cubic Ca₆Si₂N (Fm3̄m) by DFT (r2SCAN) → calculated minimum vertical gap between the valence and conduction bands 0.57 eV
monoclinic BiCuO₂ (P2₁/m) by GW (G0W0@r2SCAN) → calculated minimum vertical gap between the valence and conduction bands 2.07 eV, calculated band gap including spin-orbit coupling 1.70 eV, calculated Eg^dir (with SOC) 1.98 eV
monoclinic Ag₂HgSnSe₂S₂ (C2) by GW (G0W0@HSE06) → calculated minimum vertical gap between the valence and conduction bands 1.10 eV, calculated band gap including spin-orbit coupling 1.09 eV, calculated Eg^dir (with SOC) 1.09 eV
rhombohedral PaNpO₄ (R3̄m) by hybrid DFT (HSE06) → calculated minimum vertical gap between the valence and conduction bands 1.36 eV
orthorhombic YCuS₂ (P2₁2₁2₁) by GW (G0W0@r2SCAN) → calculated minimum vertical gap between the valence and conduction bands 2.25 eV, calculated band gap including spin-orbit coupling 2.24 eV, calculated Eg^dir (with SOC) 2.24 eV
monoclinic Ca₃NS (C2/c) by hybrid DFT (HSE06) → calculated minimum vertical gap between the valence and conduction bands 0.98 eV
tetragonal CdZnO₂ (P4̄m2) by GW (G0W0@r2SCAN) → calculated minimum vertical gap between the valence and conduction bands 1.53 eV, calculated band gap including spin-orbit coupling 1.51 eV, calculated Eg^dir (with SOC) 1.51 eV
chalcopyrite CuAlTe₂, at the r2SCAN+rVV10 geometry by G0W0@HSE06 → calculated minimum vertical gap between the valence and conduction bands 2.68 eV [measured: band gap = 2.06 eV (approximate)]
tetragonal AgCuZnSnTe₄ (I4̄) by GW (G0W0@HSE06) → calculated minimum vertical gap between the valence and conduction bands 0.65 eV
tetragonal Cs₃Ca₂Cl₆ (I4/mmm) by hybrid DFT (HSE06) → calculated minimum vertical gap between the valence and conduction bands 1.61 eV
tetragonal MnAlSi (I4mm) by GW (G0W0@r2SCAN) → calculated minimum vertical gap between the valence and conduction bands 1.07 eV
triclinic La₆IrI₁₀ (P1̄) by r2SCAN+rVV10 → calculated minimum vertical gap between the valence and conduction bands 0.35 eV, calculated band gap including spin-orbit coupling 0.22 eV
monoclinic KCa₂PuBr₈ (P2/m) by hybrid DFT (HSE06) → calculated minimum vertical gap between the valence and conduction bands 3.42 eV
monoclinic Ba₂LaAg₅S₆ (C2/m) by GW (G0W0@r2SCAN) → calculated minimum vertical gap between the valence and conduction bands 2.71 eV, calculated band gap including spin-orbit coupling 2.66 eV, calculated Eg^dir (with SOC) 2.70 eV
trigonal AcRhSbO₆ (P3̄1c) by hybrid DFT (HSE06) → calculated minimum vertical gap between the valence and conduction bands 1.90 eV
triclinic CaAg₆F₁₂ (P1̄) by hybrid DFT (HSE06) → calculated minimum vertical gap between the valence and conduction bands 1.62 eV
monoclinic K₂SrPaTe₄ (P2/m) by r2SCAN+rVV10 → calculated minimum vertical gap between the valence and conduction bands 0.81 eV, calculated band gap including spin-orbit coupling 0.61 eV
tetragonal LaOCl, single point on the r2SCAN geometry by HLE17 → calculated minimum vertical gap between the valence and conduction bands 3.77 eV
sulvanite-type Cu₃VSe₄ by GW (G0W0@r2SCAN) → calculated minimum vertical gap between the valence and conduction bands 1.87 eV, calculated band gap including spin-orbit coupling 1.62 eV, calculated Eg^dir (with SOC) 1.87 eV
orthorhombic Cu₂ZnGeS₄ by GW (G0W0@r2SCAN) → calculated minimum vertical gap between the valence and conduction bands 1.78 eV, calculated band gap including spin-orbit coupling 1.78 eV, calculated Eg^dir (with SOC) 1.78 eV [measured: smallest direct gap = 2.38 eV (300 K, electrolyte electroreflectance), band gap = 2.2 eV (orthorhombic)]
monoclinic CuP₂ (P2₁/c) by GW (G0W0@r2SCAN) → calculated minimum vertical gap between the valence and conduction bands 1.46 eV, calculated band gap including spin-orbit coupling 1.44 eV, calculated Eg^dir (with SOC) 1.46 eV [measured: band gap = 1.51 eV (optical absorption edge at room temperature)]
FrNpF6 (R-3) by hybrid DFT (HSE06) → calculated minimum vertical gap between the valence and conduction bands 3.58 eV
trigonal CsNaBiF₆ (P3̄1c) by hybrid DFT (HSE06) → calculated minimum vertical gap between the valence and conduction bands 1.61 eV, calculated band gap including spin-orbit coupling 1.54 eV
orthorhombic Cu₂CdSiSe₂S₂ (Fmm2) by GW (G0W0@r2SCAN) → calculated minimum vertical gap between the valence and conduction bands 1.92 eV, calculated band gap including spin-orbit coupling 1.91 eV, calculated Eg^dir (with SOC) 1.91 eV